We ran HSE06 hybrid DFT on orthorhombic perovskite YInO3 (ε_biax = -0.8% in the (010) plane) and found that its theoretical minimum direct energy gap is 4.326 eV.
When Ga3Al2N5 (I-4m2) (at 2 GPa) is calculated with r2SCANh, the theoretical minimum direct energy gap is 3.752 eV. When Al0.4Ga0.6N (alloy, wurtzite, P63mc) is measured, the band gap is 4.22 eV (film, 295 K, optical transmission).